Calculated properties

tetragonal Cu₂CaGe₂ (I4/mmm, #139)
functional: TM
computed energy band gap: 0.00 eV

orthorhombic C₃Ge₂Si (Imm2, #44)
functional: r2SCANh
computed energy band gap: 1.20 eV

orthorhombic Co₅Hf (Cmmm, #65)
functional: PBEsol+SOC
computed energy band gap: 0.00 eV

trigonal Al₂Ca₂S₂Se₃ (P-3m1, #164)
functional: MGGAC
computed energy band gap: 2.66 eV

MgCdSeTe (Cc)
functional: PBEsol
computed energy band gap: 1.36 eV

LuVSe4 (I41/a)
functional: LDA
computed energy band gap: 0.00 eV

monoclinic MoCs₂O₂S₂ (C2/c, #15)
functional: B1WC
computed energy band gap: 3.32 eV

monoclinic InAlS₂Se (Cc, #9)
functional: M05-2X
computed energy band gap: 5.36 eV

rhombohedral Mo₃NbTi (R3m, #160)
functional: vdW-DF-cx
computed energy band gap: 0.00 eV

rhombohedral LaSF (R-3m, #166)
functional: LDA
computed energy band gap: 2.73 eV
expt.: LaSF (P4/nmm): band gap = 2.71 eV (powder, diffuse reflectance)

hexagonal CoIrV (P6₃/mmc, #194), +1.5% biaxial strain in the (0001) plane, other dimensions held
functional: r2SCAN
computed energy band gap: 0.00 eV

TiCoIrSn (I-4m2)
functional: r2SCAN+rVV10
computed energy band gap: 0.00 eV